First-principles data

| compound | space group | case | functional | remark | energy of formation [eV/atom] | expt. |
|---|---|---|---|---|---|---|
| HfGe2TiO8 | I-4 | - | DFT (r2SCAN) | - | -2.6 | - |
| Si4GeSn3 | R3m, rhombohedral | - | DFT (PBEsol) | - | 0.1 | - |
| Sr2CaF6 | P-3m1, trigonal | - | PW91 | doubtful: it includes the strain energy of another functional's geometry | -3.9 | - |
| spinel CdAl2O4 | - | - | DFT (LDA) | doubtful: it includes the strain energy of another functional's geometry | -2.7 | formation enthalpy = -1917 kJ/mol (298 K, Kubaschewski's thermochemical tables) |
| Bi4TeSe | P-3m1, trigonal | - | WC | doubtful: it includes the strain energy of another functional's geometry | -0.1 | - |
| WMoSi4 | P4/mmm, tetragonal | - | SevenNet-l3i5 (machine-learned potential) | - | -0.4 | - |
| Ti2NbN3 | Immm, orthorhombic | - | MACE-MPA-0 (machine-learned potential) | - | -1.5 | - |
| BiSbTe3 | P21/m, monoclinic | 2D form, 1-layer-thick film | DFT (LDA) | doubtful: it includes the strain energy of another functional's geometry | -0.1 | - |
| LiScTe2 | R3m | - | DFT (PBE) | doubtful: it includes the strain energy of another functional's geometry | -0.9 | - |
| RbAuI2Br | P-1, triclinic | - | PW91 | doubtful: it includes the strain energy of another functional's geometry | -0.9 | - |
| Li4Hf2MoWO12 | C2, monoclinic | - | DFT (PBE) | - | -2.5 | - |
| In4SbP3 | P-43m | - | DFT (r2SCAN) | - | -0.3 | - |